Relaxed structures from a DFT study of Co on Hf's site in HfO2 (Pca21)

They can include metastable forms and reference structures, such as a clean host or a free molecule. Learned potentials proposed many of the starting structures, and made any amorphous part.

A periodic cell (CoHf63O128, charge +1, atomic moments summing to 1.9 μB), relaxed in r2SCAN:
192
Lattice="0 10.0601 10.1175 0 10.0601 -10.1175 -10.4923 10.0601 0" pbc="T T T"
O -1.063 10.271 -8.995
O -3.841 14.904 -8.842
O -6.455 15.271 -8.843
O -1.907 12.931 -8.292
O -7.17 17.96 -8.311
Hf -0.157 8.917 -7.639
Hf -2.779 11.245 -7.595
Hf -5.432 13.907 -7.563
Hf -8.041 16.256 -7.58
O -1.4 10.245 -6.381
O -9.257 19.923 -6.352
O -4.047 14.898 -6.32
O -6.672 15.262 -6.315
O -0.7 7.896 -5.8
O -3.332 12.222 -5.791
O -5.957 12.904 -5.765
O -0.708 12.902 -5.779
O -8.574 17.255 -5.779
O -3.341 17.262 -5.79
O -5.956 17.934 -5.785
O -8.581 22.302 -5.796
Hf -2.442 8.882 -5.078
Hf -5.073 11.214 -5.052
Hf -10.325 16.287 -5.074
Hf -7.694 18.936 -5.06
Hf -10.313 21.278 -5.07
Hf -7.698 13.896 -5.046
Hf -2.456 13.9 -5.048
Hf -5.078 16.256 -5.045
O -1.197 5.222 -3.793
O -3.833 9.853 -3.801
O -6.457 10.243 -3.785
O -1.212 10.229 -3.825
O -9.092 14.886 -3.791
O -3.833 14.89 -3.791
O -1.204 15.242 -3.795
O -6.461 15.255 -3.79
O -9.084 19.914 -3.808
O -3.834 19.908 -3.8
O -6.458 20.292 -3.791
O -9.072 24.949 -3.787
O -1.921 7.856 -3.27
O -1.923 12.892 -3.251
O -7.175 17.921 -3.257
O -1.902 17.892 -3.317
O -9.795 22.273 -3.262
O -4.546 12.22 -3.25
O -7.189 12.904 -3.214
O -9.785 17.239 -3.247
O -4.55 17.249 -3.248
O -7.171 22.962 -3.25
Hf -0.134 3.875 -2.614
Hf -2.788 6.177 -2.501
Hf -5.42 8.871 -2.532
Hf -0.185 8.864 -2.542
Hf -8.068 11.217 -2.484
Hf -2.802 11.216 -2.528
Hf -5.426 13.898 -2.521
Hf -0.175 13.893 -2.524
Hf -8.034 16.255 -2.524
Hf -2.793 16.253 -2.531
Hf -5.429 18.935 -2.52
Hf -8.051 21.277 -2.528
O -1.633 20.083 -1.432
O -4.052 9.854 -1.264
O -6.693 10.197 -1.266
O -1.427 10.205 -1.282
O -4.051 14.879 -1.257
O -1.429 15.247 -1.266
O -6.665 15.262 -1.259
O -9.31 19.902 -1.263
O -4.141 19.96 -1.259
O -6.714 20.285 -1.256
O -9.291 24.958 -1.26
O -1.406 4.981 -1.247
O -9.297 14.8 -1.238
O -0.733 7.799 -0.762
O -8.587 27.358 -0.754
O -3.314 7.16 -0.707
O -5.948 7.874 -0.714
O -3.336 12.22 -0.722
O -5.988 12.879 -0.722
O -0.715 12.891 -0.721
O -8.581 17.216 -0.72
O -3.344 17.264 -0.748
O -5.975 17.921 -0.724
O -0.722 17.888 -0.73
O -8.581 22.286 -0.726
O -3.268 22.287 -0.722
O -5.947 22.965 -0.725
O -0.522 2.38 -0.554
O -8.507 12.13 -0.536
Hf -5.092 6.196 0.003
Hf -7.686 8.865 0.014
Hf -2.451 8.864 0
Hf -5.065 11.219 0.011
Hf -7.672 13.934 0.049
Hf -2.454 13.902 0.008
Hf -10.309 16.23 0.019
Hf -5.064 16.259 -0.002
Hf -7.705 18.918 0.008
Hf -2.455 18.941 -0.012
Hf -10.318 21.282 0.002
Hf -5.091 21.286 0.014
Hf -7.702 23.964 0.004
Hf -10.323 26.311 0
Hf -2.535 3.842 0.086
Co -10.03 11.277 0.206
O -9.041 9.958 1.234
O -1.2 10.225 1.243
O -1.209 5.205 1.268
O -3.816 9.863 1.26
O -6.428 10.243 1.276
O -9.074 14.889 1.29
O -3.817 14.908 1.274
O -6.444 15.269 1.267
O -1.198 15.281 1.27
O -9.065 19.926 1.272
O -3.786 19.958 1.263
O -6.434 20.286 1.266
O -9.069 24.958 1.271
O -4.543 7.198 1.806
O -1.909 7.877 1.801
O -9.779 12.211 1.842
O -4.53 12.234 1.802
O -7.143 12.936 1.847
O -1.908 12.91 1.815
O -9.779 17.258 1.788
O -4.519 17.273 1.794
O -7.156 17.934 1.821
O -1.897 17.979 1.825
O -9.782 22.283 1.813
O -4.517 22.32 1.793
O -7.155 22.957 1.806
O -9.755 27.355 1.778
Hf -5.4 8.879 2.541
Hf -0.164 8.881 2.53
Hf -2.787 11.226 2.529
Hf -0.167 13.908 2.538
Hf -2.78 16.277 2.535
Hf -5.406 18.934 2.542
Hf -8.037 21.284 2.54
Hf -0.177 3.873 2.565
Hf -2.797 6.217 2.552
Hf -7.982 11.249 2.557
Hf -5.394 13.918 2.551
Hf -8.039 16.267 2.558
O -1.424 5.202 3.795
O -4.03 9.873 3.787
O -6.643 10.243 3.804
O -1.401 10.244 3.769
O -9.291 14.911 3.812
O -4.026 14.904 3.808
O -6.652 15.276 3.799
O -1.416 15.27 3.799
O -9.278 19.92 3.815
O -4.028 19.928 3.787
O -6.655 20.298 3.797
O -9.287 24.966 3.795
O -0.709 7.869 4.304
O -3.321 12.228 4.341
O -5.948 12.907 4.344
O -8.573 17.264 4.346
O -3.33 17.263 4.334
O -5.944 17.942 4.348
O -8.571 22.285 4.338
O -0.694 12.915 4.359
Hf -2.438 8.881 5.052
Hf -5.069 11.225 5.07
Hf -7.691 13.919 5.07
Hf -2.448 13.904 5.07
Hf -10.327 16.276 5.094
Hf -5.064 16.261 5.078
Hf -7.693 18.943 5.079
Hf -10.317 21.282 5.066
O -1.198 10.236 6.277
O -3.812 14.892 6.339
O -6.446 15.262 6.324
O -9.067 19.912 6.381
O -4.547 12.234 6.858
O -1.875 12.899 6.894
O -4.523 17.236 6.893
O -9.789 17.256 6.874
O -7.144 17.923 6.859
O -9.768 22.294 6.876
Hf -0.22 8.897 7.633
Hf -2.805 11.21 7.575
Hf -5.425 13.904 7.591
Hf -8.053 16.259 7.585
O -4.061 14.888 8.871
O -6.678 15.27 8.859
O -9.426 20.064 8.922

A periodic cell (CoHf63O128, charge +3), relaxed in r2SCAN with forces of up to 0.25 eV/Å left:
192
Lattice="0 10.0601 10.1175 0 10.0601 -10.1175 -10.4923 10.0601 0" pbc="T T T"
O -1.148 10.363 -8.931
O -3.832 14.896 -8.84
O -6.459 15.269 -8.842
O -1.947 12.963 -8.222
O -7.13 17.924 -8.229
Hf -0.166 8.939 -7.648
Hf -2.801 11.255 -7.576
Hf -5.421 13.905 -7.568
Hf -8.056 16.227 -7.555
O -1.402 10.251 -6.366
O -9.261 19.922 -6.411
O -4.04 14.9 -6.314
O -6.664 15.276 -6.317
O -0.703 7.895 -5.824
O -3.34 12.222 -5.769
O -5.967 12.907 -5.779
O -0.704 12.915 -5.76
O -8.578 17.254 -5.771
O -3.344 17.272 -5.79
O -8.576 22.279 -5.818
O -5.934 17.951 -5.747
Hf -2.448 8.891 -5.067
Hf -7.709 13.926 -5.066
Hf -7.689 18.933 -5.055
Hf -10.312 21.283 -5.074
Hf -5.082 11.22 -5.047
Hf -2.456 13.895 -5.047
Hf -10.338 16.295 -5.046
Hf -5.074 16.257 -5.043
O -1.2 5.211 -3.782
O -3.845 9.852 -3.786
O -1.218 10.243 -3.815
O -6.466 10.26 -3.768
O -9.088 14.895 -3.78
O -3.842 14.883 -3.786
O -6.461 15.272 -3.79
O -1.217 15.258 -3.789
O -9.086 19.922 -3.826
O -3.856 19.925 -3.81
O -6.46 20.302 -3.789
O -9.082 24.932 -3.799
O -1.911 7.862 -3.277
O -4.552 12.233 -3.253
O -7.169 12.929 -3.274
O -1.935 17.905 -3.284
O -9.786 22.281 -3.264
O -7.16 22.957 -3.256
O -1.928 12.902 -3.233
O -4.538 17.246 -3.234
O -9.785 17.26 -3.238
O -7.164 17.939 -3.247
Hf -0.149 3.873 -2.539
Hf -2.79 6.193 -2.507
Hf -5.458 8.866 -2.512
Hf -0.189 8.883 -2.529
Hf -2.825 11.22 -2.521
Hf -8.012 11.32 -2.525
Hf -5.422 13.918 -2.531
Hf -0.177 13.895 -2.523
Hf -2.817 16.22 -2.521
Hf -8.038 16.266 -2.518
Hf -5.422 18.933 -2.525
Hf -8.047 21.277 -2.529
O -6.895 10.107 -1.256
O -1.45 10.222 -1.267
O -4.063 14.883 -1.253
O -6.676 15.239 -1.256
O -1.427 15.267 -1.256
O -9.294 19.921 -1.26
O -4.002 19.934 -1.275
O -6.657 20.296 -1.259
O -1.523 20.256 -1.297
O -9.293 24.994 -1.26
O -1.412 5.108 -1.247
O -4.124 9.888 -1.248
O -9.287 14.854 -1.244
O -6.072 12.808 -0.794
O -0.746 17.944 -0.756
O -3.304 22.301 -0.751
O -8.659 27.463 -0.839
O -3.318 7.186 -0.71
O -5.942 7.839 -0.69
O -0.722 7.85 -0.736
O -8.675 12.109 -0.658
O -3.363 12.242 -0.71
O -0.715 12.904 -0.711
O -8.575 17.238 -0.707
O -3.34 17.242 -0.713
O -5.957 17.936 -0.724
O -8.582 22.296 -0.731
O -5.949 22.964 -0.717
O -0.637 2.778 -0.48
Hf -5.057 6.163 0.016
Hf -2.453 8.871 0.024
Hf -5.079 11.239 0.041
Hf -7.724 13.894 0.015
Hf -2.458 13.91 0.013
Hf -10.321 16.259 0.016
Hf -5.096 16.254 0.013
Hf -7.699 18.937 0.015
Hf -10.32 21.287 0.014
Hf -5.078 21.277 0.01
Hf -7.702 23.96 0.018
Hf -10.333 26.321 -0.003
Hf -2.472 3.836 0.062
Hf -7.614 8.753 0.135
Hf -2.502 18.888 0.057
Co -10.225 11.436 0.268
O -9.095 9.984 1.065
O -1.222 5.239 1.278
O -3.806 9.879 1.279
O -6.413 10.204 1.293
O -1.194 10.243 1.269
O -9.097 14.873 1.277
O -3.836 14.907 1.277
O -6.474 15.242 1.254
O -1.208 15.306 1.275
O -9.067 19.927 1.304
O -3.821 19.941 1.271
O -6.444 20.298 1.274
O -9.091 24.978 1.262
O -9.73 27.4 1.733
O -4.525 7.197 1.807
O -1.907 7.894 1.827
O -9.775 12.241 1.835
O -4.537 12.246 1.804
O -7.16 12.884 1.786
O -1.918 12.928 1.814
O -9.788 17.254 1.811
O -4.528 17.276 1.798
O -7.152 17.925 1.804
O -1.908 17.985 1.81
O -9.786 22.298 1.816
O -4.537 22.305 1.784
O -7.173 22.971 1.821
Hf -2.798 6.211 2.545
Hf -7.994 11.2 2.511
Hf -2.775 11.239 2.54
Hf -5.416 13.929 2.549
Hf -0.18 13.916 2.537
Hf -8.049 16.261 2.541
Hf -2.801 16.264 2.547
Hf -0.207 3.896 2.557
Hf -5.357 8.869 2.575
Hf -0.162 8.884 2.556
Hf -5.429 18.944 2.556
Hf -8.043 21.297 2.565
O -1.416 5.214 3.803
O -4.022 9.886 3.796
O -6.646 10.242 3.799
O -1.413 10.249 3.793
O -9.286 14.893 3.795
O -4.037 14.913 3.801
O -6.664 15.273 3.793
O -1.425 15.274 3.803
O -4.04 19.935 3.795
O -6.676 20.292 3.814
O -9.298 24.972 3.796
O -9.298 19.928 3.888
O -5.96 12.909 4.323
O -0.714 12.907 4.343
O -8.587 17.265 4.331
O -3.344 17.27 4.335
O -0.717 7.88 4.351
O -3.332 12.237 4.355
O -5.972 17.947 4.353
O -8.588 22.292 4.362
Hf -2.464 8.896 5.037
Hf -5.099 11.228 5.047
Hf -10.332 16.234 5.041
Hf -7.703 13.896 5.055
Hf -2.456 13.926 5.067
Hf -5.079 16.273 5.083
Hf -7.712 18.935 5.106
Hf -10.344 21.311 5.099
O -1.228 10.223 6.326
O -3.826 14.899 6.335
O -6.461 15.261 6.323
O -9.075 19.889 6.55
O -4.551 12.248 6.85
O -9.788 17.214 6.816
O -7.145 17.895 6.841
O -1.88 12.907 6.888
O -4.54 17.252 6.894
O -9.768 22.317 6.862
Hf -0.247 8.734 7.514
Hf -2.875 11.28 7.515
Hf -5.436 13.93 7.602
Hf -8.043 16.231 7.569
O -0.096 10.399 8.93
O -4.047 14.889 8.864
O -6.683 15.271 8.861

A periodic cell (CoHf63O128, charge -3, atomic moments summing to 2 μB), relaxed in r2SCAN:
192
Lattice="0 10.0601 10.1175 0 10.0601 -10.1175 -10.4923 10.0601 0" pbc="T T T"
O -3.849 14.91 -8.857
O -6.458 15.283 -8.86
O -1.319 10.251 -8.841
O -9.06 19.912 -8.811
O -7.155 17.942 -8.281
O -1.953 12.964 -8.244
Hf -0.169 8.976 -7.658
Hf -2.774 11.21 -7.629
Hf -5.414 13.921 -7.597
Hf -8.051 16.282 -7.578
O -1.389 10.275 -6.32
O -4.042 14.905 -6.327
O -6.664 15.272 -6.327
O -9.26 19.884 -6.29
O -0.701 7.896 -5.776
O -3.311 12.226 -5.752
O -5.938 12.914 -5.793
O -8.559 17.244 -5.751
O -3.332 17.267 -5.788
O -5.95 17.946 -5.77
O -0.698 12.984 -5.644
O -8.486 22.23 -5.595
Hf -2.422 8.893 -5.071
Hf -5.058 11.239 -5.062
Hf -5.072 16.266 -5.055
Hf -7.704 18.947 -5.055
Hf -10.296 21.316 -5.085
Hf -7.692 13.911 -5.047
Hf -2.46 13.917 -5.038
Hf -10.326 16.276 -5.049
O -1.204 5.21 -3.794
O -3.818 9.876 -3.806
O -6.439 10.226 -3.815
O -1.199 10.264 -3.804
O -9.05 14.919 -3.796
O -3.832 14.918 -3.787
O -6.445 15.285 -3.794
O -1.205 15.282 -3.784
O -9.084 19.929 -3.782
O -3.83 19.931 -3.8
O -6.459 20.316 -3.796
O -9.072 24.972 -3.77
O -1.916 7.898 -3.251
O -7.133 12.902 -3.284
O -4.548 17.275 -3.251
O -1.907 17.916 -3.301
O -4.538 12.232 -3.244
O -1.943 12.942 -3.2
O -9.795 17.273 -3.244
O -7.176 17.953 -3.238
O -9.812 22.284 -3.202
O -7.17 23.004 -3.202
Hf -0.18 3.805 -2.485
Hf -2.79 6.206 -2.532
Hf -5.416 8.893 -2.526
Hf -0.171 8.901 -2.537
Hf -8.08 11.213 -2.515
Hf -2.792 11.235 -2.535
Hf -5.434 13.912 -2.519
Hf -0.179 13.924 -2.52
Hf -8.048 16.261 -2.522
Hf -2.795 16.285 -2.518
Hf -5.431 18.953 -2.525
Hf -8.056 21.307 -2.537
O -1.555 20.15 -1.391
O -1.427 5.277 -1.265
O -4.017 9.87 -1.276
O -6.597 10.296 -1.273
O -1.412 10.259 -1.276
O -9.303 14.94 -1.264
O -4.046 14.906 -1.262
O -6.677 15.276 -1.267
O -1.426 15.278 -1.261
O -9.295 19.942 -1.27
O -4.114 19.961 -1.269
O -6.697 20.309 -1.27
O -9.293 24.956 -1.252
O -8.525 12.301 -0.863
O -0.745 2.915 -0.762
O -3.338 7.22 -0.728
O -5.959 7.896 -0.735
O -0.704 7.908 -0.714
O -3.321 12.23 -0.716
O -5.923 12.946 -0.691
O -0.707 12.927 -0.704
O -8.589 17.277 -0.718
O -3.342 17.275 -0.726
O -5.966 17.945 -0.716
O -0.696 17.927 -0.706
O -8.574 22.296 -0.707
O -3.346 22.289 -0.713
O -5.956 22.991 -0.715
O -8.544 27.273 -0.66
Hf -2.405 3.832 0.001
Hf -5.079 6.213 -0.003
Hf -7.738 8.946 -0.016
Hf -2.451 8.893 -0.007
Hf -5.076 11.236 -0.01
Hf -7.739 13.885 0.011
Hf -2.457 13.921 0
Hf -10.34 16.265 0.002
Hf -5.076 16.264 0.002
Hf -7.71 18.947 -0.003
Hf -2.437 18.986 0.011
Hf -10.323 21.301 -0.007
Hf -5.095 21.303 0.002
Hf -7.7 23.991 0
Hf -10.312 26.336 0.027
Co -10.051 11.792 0.394
O -1.213 10.255 1.248
O -9.09 19.935 1.244
O -3.893 19.913 1.249
O -1.229 5.245 1.26
O -3.83 9.879 1.255
O -6.445 10.244 1.25
O -9.096 14.903 1.289
O -3.832 14.907 1.261
O -6.456 15.289 1.273
O -1.209 15.266 1.267
O -6.481 20.313 1.257
O -9.074 24.954 1.28
O -4.538 7.212 1.799
O -1.926 7.891 1.801
O -4.554 12.237 1.819
O -7.194 12.92 1.827
O -1.927 12.915 1.807
O -9.787 17.269 1.811
O -4.547 17.259 1.818
O -7.173 17.949 1.811
O -1.9 17.923 1.811
O -9.794 22.294 1.802
O -4.546 22.287 1.811
O -7.161 22.979 1.797
O -9.793 27.327 1.831
O -9.843 12.147 2.345
Hf -2.801 6.195 2.519
Hf -5.43 8.885 2.526
Hf -0.18 8.887 2.515
Hf -2.807 11.236 2.529
Hf -5.434 13.92 2.532
Hf -0.174 13.919 2.534
Hf -8.048 16.259 2.539
Hf -2.791 16.274 2.532
Hf -5.423 18.953 2.518
Hf -8.044 21.296 2.514
Hf -0.194 3.858 2.577
Hf -8.058 11.211 2.554
O -1.423 5.232 3.801
O -4.039 9.876 3.786
O -6.645 10.238 3.794
O -1.419 10.241 3.765
O -9.276 14.904 3.826
O -4.047 14.905 3.79
O -6.662 15.284 3.797
O -1.422 15.28 3.792
O -9.28 19.935 3.75
O -4.022 19.929 3.779
O -6.655 20.314 3.779
O -9.303 24.966 3.8
O -0.697 7.887 4.317
O -3.328 12.233 4.336
O -5.94 12.929 4.348
O -0.717 12.914 4.316
O -8.573 17.269 4.346
O -3.324 17.266 4.344
O -5.944 17.948 4.329
O -8.568 22.307 4.298
Hf -10.316 21.288 5.032
Hf -2.438 8.882 5.063
Hf -5.073 11.234 5.058
Hf -7.69 13.922 5.092
Hf -2.445 13.917 5.063
Hf -10.319 16.281 5.092
Hf -5.071 16.269 5.059
Hf -7.692 18.956 5.056
O -9.088 19.954 6.247
O -1.2 10.259 6.278
O -3.826 14.909 6.316
O -6.442 15.281 6.324
O -1.933 12.912 6.847
O -9.778 22.31 6.794
O -4.562 12.241 6.858
O -9.788 17.272 6.89
O -4.541 17.269 6.863
O -7.161 17.945 6.856
Hf -0.163 8.944 7.649
Hf -2.792 11.224 7.601
Hf -5.412 13.923 7.597
Hf -8.053 16.29 7.619
O -9.107 19.765 8.732
O -4.037 14.915 8.843
O -6.658 15.282 8.85

A periodic cell (CoHf63O128, charge -2, atomic moments summing to 3 μB), relaxed in r2SCAN with forces of up to 0.11 eV/Å left:
192
Lattice="0 10.0601 10.1175 0 10.0601 -10.1175 -10.4923 10.0601 0" pbc="T T T"
O -1.26 10.251 -8.865
O -3.841 14.909 -8.852
O -6.455 15.276 -8.857
O -9.072 19.885 -8.801
O -1.933 12.94 -8.272
O -7.162 17.937 -8.295
Hf -0.174 8.934 -7.632
Hf -2.776 11.217 -7.616
Hf -5.417 13.915 -7.59
Hf -8.053 16.274 -7.577
O -1.407 10.258 -6.325
O -4.046 14.904 -6.325
O -6.667 15.274 -6.324
O -9.293 19.929 -6.301
O -0.707 7.889 -5.771
O -3.32 12.23 -5.77
O -5.945 12.914 -5.782
O -8.574 17.26 -5.766
O -3.338 17.268 -5.785
O -5.958 17.949 -5.773
O -0.699 12.935 -5.74
O -8.555 22.28 -5.722
Hf -2.438 8.886 -5.064
Hf -5.066 11.231 -5.059
Hf -2.452 13.914 -5.053
Hf -5.075 16.268 -5.055
Hf -7.708 18.952 -5.057
Hf -10.316 21.3 -5.056
Hf -7.7 13.913 -5.046
Hf -10.327 16.265 -5.042
O -1.206 5.204 -3.782
O -3.822 9.875 -3.798
O -6.441 10.233 -3.804
O -1.206 10.248 -3.796
O -9.054 14.92 -3.796
O -3.828 14.91 -3.795
O -6.445 15.281 -3.794
O -1.202 15.273 -3.787
O -9.08 19.936 -3.784
O -3.835 19.93 -3.796
O -6.46 20.313 -3.794
O -9.079 24.969 -3.783
O -4.537 12.235 -3.25
O -7.148 12.911 -3.263
O -1.912 17.925 -3.283
O -1.92 7.887 -3.246
O -1.924 12.919 -3.237
O -9.794 17.273 -3.245
O -4.549 17.269 -3.248
O -7.175 17.95 -3.247
O -9.799 22.292 -3.229
O -7.178 22.986 -3.234
Hf -0.185 3.803 -2.465
Hf -2.797 6.197 -2.522
Hf -5.425 8.888 -2.522
Hf -0.176 8.889 -2.524
Hf -8.088 11.244 -2.48
Hf -2.798 11.234 -2.529
Hf -5.427 13.913 -2.522
Hf -0.18 13.921 -2.52
Hf -8.051 16.262 -2.523
Hf -2.795 16.278 -2.523
Hf -5.433 18.948 -2.525
Hf -8.052 21.299 -2.523
O -1.524 20.195 -1.351
O -1.43 5.245 -1.253
O -4.037 9.876 -1.269
O -6.637 10.271 -1.266
O -1.423 10.251 -1.268
O -9.302 14.938 -1.268
O -4.045 14.904 -1.263
O -6.674 15.276 -1.267
O -1.427 15.272 -1.263
O -9.301 19.941 -1.263
O -4.102 19.947 -1.265
O -6.692 20.305 -1.264
O -9.294 24.96 -1.258
O -8.564 12.298 -0.784
O -0.742 2.871 -0.731
O -3.338 7.216 -0.723
O -5.964 7.892 -0.724
O -0.712 7.897 -0.715
O -3.328 12.232 -0.72
O -5.932 12.931 -0.711
O -0.711 12.918 -0.714
O -8.589 17.278 -0.72
O -3.343 17.268 -0.727
O -5.967 17.942 -0.717
O -0.709 17.923 -0.709
O -8.582 22.297 -0.712
O -3.354 22.287 -0.717
O -5.967 22.979 -0.724
O -8.567 27.302 -0.691
Hf -2.416 3.82 0.007
Hf -5.079 6.212 0.001
Hf -7.739 8.927 -0.005
Hf -2.459 8.89 0.003
Hf -5.083 11.237 0.001
Hf -7.717 13.9 0.002
Hf -2.458 13.915 0.004
Hf -10.333 16.264 0.006
Hf -5.079 16.264 0.003
Hf -7.71 18.944 0.004
Hf -2.444 18.971 0.004
Hf -10.328 21.299 0.003
Hf -5.091 21.298 0.004
Hf -7.703 23.984 0.005
Hf -10.322 26.331 0.02
Co -10.283 11.297 0.106
O -1.209 5.226 1.271
O -3.837 9.877 1.26
O -6.461 10.249 1.257
O -1.214 10.249 1.257
O -9.078 14.911 1.266
O -3.83 14.906 1.262
O -6.45 15.293 1.275
O -1.213 15.27 1.268
O -9.086 19.936 1.259
O -3.864 19.922 1.258
O -6.469 20.308 1.264
O -9.077 24.955 1.274
O -4.542 7.209 1.808
O -1.922 7.886 1.803
O -4.543 12.239 1.812
O -7.155 12.916 1.806
O -1.924 12.913 1.808
O -9.787 17.272 1.812
O -4.544 17.264 1.814
O -1.914 17.936 1.817
O -7.17 17.951 1.813
O -9.793 22.293 1.808
O -4.542 22.291 1.809
O -7.161 22.972 1.801
O -9.799 27.312 1.826
O -9.76 12.255 1.935
Hf -0.173 3.848 2.545
Hf -2.796 6.195 2.527
Hf -5.438 8.887 2.528
Hf -0.181 8.888 2.528
Hf -8.077 11.233 2.521
Hf -2.806 11.234 2.533
Hf -5.428 13.921 2.531
Hf -0.177 13.916 2.536
Hf -8.047 16.265 2.536
Hf -2.796 16.27 2.537
Hf -5.423 18.949 2.532
Hf -8.045 21.297 2.528
O -1.429 5.228 3.808
O -4.05 9.877 3.789
O -6.667 10.246 3.794
O -1.424 10.241 3.778
O -9.287 14.912 3.806
O -4.047 14.906 3.794
O -6.67 15.28 3.797
O -1.423 15.277 3.799
O -9.286 19.934 3.781
O -4.032 19.928 3.785
O -6.663 20.311 3.788
O -9.302 24.965 3.799
O -0.706 7.887 4.324
O -3.336 12.234 4.336
O -5.954 12.923 4.343
O -0.718 12.909 4.323
O -8.575 17.27 4.349
O -3.33 17.264 4.344
O -5.953 17.946 4.339
O -8.575 22.302 4.315
Hf -2.446 8.883 5.067
Hf -5.081 11.236 5.061
Hf -7.7 13.92 5.074
Hf -2.448 13.912 5.07
Hf -10.325 16.279 5.079
Hf -5.077 16.267 5.063
Hf -7.697 18.959 5.071
Hf -10.32 21.292 5.054
O -1.203 10.251 6.296
O -3.831 14.906 6.319
O -6.452 15.28 6.324
O -9.084 19.947 6.304
O -9.785 22.312 6.818
O -4.563 12.239 6.861
O -1.935 12.907 6.857
O -9.792 17.272 6.886
O -4.544 17.266 6.867
O -7.168 17.947 6.869
Hf -0.169 8.935 7.642
Hf -2.799 11.223 7.601
Hf -5.42 13.92 7.593
Hf -8.053 16.28 7.607
O -4.05 14.91 8.846
O -9.223 19.883 8.836
O -6.669 15.277 8.853
